MgZr3O (Cmcm, No. 63) / r2SCAN, Reuss's bound at 300 K / Reuss bulk modulus at 300 K by r2SCAN: 101.8 GPa
orthorhombic perovskite scandium aluminate / r2SCAN, Reuss's bound at 300 K / Reuss bulk modulus at 300 K by r2SCAN: 216.2 GPa; vs experiment: bulk modulus 218 GPa (GdFeO3-type perovskite, isothermal, from high-pressure compression)
Nb3Si2 (P4/mbm, No. 127) / r2SCAN, Reuss's bound at 300 K / Reuss bulk modulus at 300 K by r2SCAN: 196.2 GPa
AlHf3N2 (P6_3/mmc, No. 194) / r2SCAN, Reuss's bound at 300 K / Reuss bulk modulus at 300 K by r2SCAN: 185.5 GPa
Sr-åkermanite (strontium magnesium disilicate) / r2SCAN, Reuss's bound at 300 K / Reuss bulk modulus at 300 K by r2SCAN: 90.3 GPa; vs experiment: bulk modulus 107 GPa (high-pressure synchrotron X-ray diffraction)
Mn2CrO4 (C2/c, No. 15) / r2SCAN, Reuss's bound at 300 K / Reuss bulk modulus at 300 K by r2SCAN: 167.5 GPa
SrRuO4 (I4_1/a, No. 88) / r2SCAN, Reuss's bound at 300 K / Reuss bulk modulus at 300 K by r2SCAN: 69.1 GPa
ZrNb3C4 (R-3m) / r2SCAN+rVV10, Reuss's bound at 300 K / Reuss bulk modulus at 300 K by r2SCAN: 284.9 GPa
Sn3GeTe4 (R3m, No. 160) / r2SCAN+rVV10, Reuss's bound at 300 K / Reuss bulk modulus at 300 K by r2SCAN: 32.7 GPa
indium titanate (In2TiO5) (Pnma, No. 62) / r2SCAN, Reuss's bound at 300 K / Reuss bulk modulus at 300 K by r2SCAN: 173.8 GPa
ScNbC2 (R-3m, No. 166) / r2SCAN, Reuss's bound at 300 K / Reuss bulk modulus at 300 K by r2SCAN: 225.9 GPa
ZrMnGe (P-62m, No. 189) / r2SCAN, Reuss's bound at 300 K / Reuss bulk modulus at 300 K by r2SCAN: 115.1 GPa
ScGe3 (Cmcm) / r2SCAN, Reuss's bound at 300 K / Reuss bulk modulus at 300 K by r2SCAN: 80.9 GPa
LuTiTaO6 (Pna2_1, No. 33) / r2SCAN, Reuss's bound at 300 K / Reuss bulk modulus at 300 K by r2SCAN: 191.8 GPa
Lu2MgS4 thiospinel / r2SCAN+rVV10, Reuss's bound at 300 K / Reuss bulk modulus at 300 K by r2SCAN: 70.8 GPa
Sc5Pd2Ga5 (Immm, No. 71) / r2SCAN, Reuss's bound at 300 K / Reuss bulk modulus at 300 K by r2SCAN: 92.4 GPa